Calculated properties

- CdO in F-43m, #216: r²SCAN (remark: without LO-TO splitting) highest phonon wavenumber at q = 0 (without LO–TO splitting) 343 cm^-1; vs expt.: CdO (rocksalt, Fm-3m): highest zone-centre phonon = 262 cm⁻¹ (infrared measurements)
- BiNi2Y2Sb in R3m, #160: PET-OMat-S (machine-learned potential) (remark: without LO-TO splitting) highest phonon wavenumber at q = 0 (without LO–TO splitting) 191 cm^-1